Simulation summary

orthorhombic yttrium orthoferrite / PBE+D3 / static εr: 50.9
strontium yttrium niobate [P2_1/c] / PBE+D3 / static εr: 33.2; vs observed: static permittivity = 32 (ceramic, microwave frequency)
Ca2InNbO6 [P21/c] / B3LYP / static εr: 31.6; vs observed: Ca(In0.5Nb0.5)O3 (alloy, perovskite): static permittivity = 30 (ceramic, microwave frequency)
siderite (FeCO3) [R-3c] / revPBE / static εr: 11.6; vs observed: static permittivity = 6.78 (siderite, natural mineral)
ilmenite cobalt(II) titanate / hybrid DFT (HSE06) / static εr: 20.4; vs observed: static permittivity = 19.5 (ceramic, microwave frequency)
rutile zinc difluoride / r2SCAN0 / static εr: 7.1
sodium bromate [P2_13] / B3LYP / static εr: 6.0; vs observed: static permittivity = 5.7 (298 K, at 1 kHz, constant stress)
rhombohedral KIO3 [R3m] / DFT (r2SCAN) / static εr: 9.3; vs observed: KIO3 (P1): static permittivity = 16.85 (298 K, at 2 MHz)
β-GaS [P63/mmc] / DFT-LDA / static εr: 8.9; vs observed: static permittivity = 8.63 (average over crystal directions)
terbium orthoferrite [Pnma] / r2SCAN, with HSE06's ε∞ / static εr: 28.2; vs observed: static permittivity = 22.6 (orthorhombic perovskite, single crystal, along b, 300 K, infrared reflectivity fit)
nickel(II) tungstate [P2/c] / DFT (PBEsol) / static εr: 20.7; vs observed: static permittivity = 13.6 (298 K, eps22, at 5-500 kHz)
tetragonal spinel lithium zinc niobate / DFT (PBEsol) / static εr: 17.0; vs observed: static permittivity = 14.6 (powder, microwave resonance at 8.7 GHz)
perovskite rubidium manganese trifluoride / r2SCAN+D4, with HSE06's ε∞ / static εr: 7.9; vs observed: static permittivity = 7.1 (single crystal, infrared reflectivity at room temperature)
monoclinic double perovskite Sr2InNbO6 / DFT (r2SCAN) / static εr: 24.8; vs observed: Sr2InNbO6 (phase not stated): static permittivity = 26 (ceramic, microwave frequency)
Ba3MgSb2O9 [P6_3/mmc] / PBE0 / static εr: 18.8; vs observed: static permittivity = 21.5 (ceramic, at 5.1 GHz)
BaTm2ZnO5 [Pnma] / PBE+D3 / static εr: 19.9; vs observed: static permittivity = 16.1 (at 9.9 GHz)